{"formula": "C5 Ge4 W1", "sg": "No. 160", "case": "constrained to the WSi4C5 lattice", "xc": "r²SCAN", "calculated band gap [eV]": 0.00}
{"formula": "Al2 Ga1 Se3", "sg": "No. 12", "xc": "r2SCANh", "calculated band gap [eV]": 2.63}
{"formula": "Al5 Ir6 Li1", "sg": "No. 65", "case": "+1% [001] uniaxial strain", "xc": "LDA", "calculated band gap [eV]": 0.00}
{"formula": "ordered Rb1.5KLi0.5Sb", "sg": "No. 166", "xc": "HSE06", "calculated band gap [eV]": 1.15}
{"formula": "Nb1 Pd3 Zn2", "sg": "No. 123", "xc": "PBEsol", "calculated band gap [eV]": 0.00}
{"formula": "Cu1 Pt5", "sg": "No. 187", "xc": "BLYP", "calculated band gap [eV]": 0.00}
{"formula": "Ag1 Al4 Co3", "sg": "No. 156", "xc": "rVV10", "calculated band gap [eV]": 0.00}
{"formula": "C4H5BrN2O", "sg": "No. 2", "xc": "HISS", "calculated band gap [eV]": 5.66}
{"formula": "Ta3Pt", "sg": "Cmmm", "case": "at 8 GPa", "xc": "HSE06", "calculated band gap [eV]": 0.00, "expt.": "Ta3Pt (A15, Pm-3n) at ambient pressure: band gap = 0 eV (a metal, no gap)"}
{"formula": "Al1 Cu1 S1 Te1", "sg": "No. 24", "xc": "LDA", "calculated band gap [eV]": 0.70}
{"formula": "A15 triniobium aluminide", "sg": "No. 223", "xc": "LDA", "calculated band gap [eV]": 0.00, "expt.": "band gap = 0 eV (a metal, no gap)"}
{"formula": "Ga2TeS", "sg": "R3m", "case": "-1% uniaxial strain along [1-100]", "xc": "HSE06+D3", "calculated band gap [eV]": 1.39}
{"formula": "H1 Rh1 S2", "sg": "No. 31", "case": "+0.8% (010) biaxial strain", "xc": "sX-LDA", "calculated band gap [eV]": 1.32}
{"formula": "Cd6S2Se3Te", "sg": "Pm", "case": "+1.6% uniaxial strain along [001]", "xc": "PBEsol", "calculated band gap [eV]": 0.25}
{"formula": "Ge1 S2 Sc2 Te2", "sg": "No. 44", "case": "+1.5% [010] uniaxial strain", "xc": "PBE0", "calculated band gap [eV]": 0.76}
{"formula": "Hf1 Nb4 Ta3", "sg": "No. 65", "xc": "HSE06", "calculated band gap [eV]": 0.00}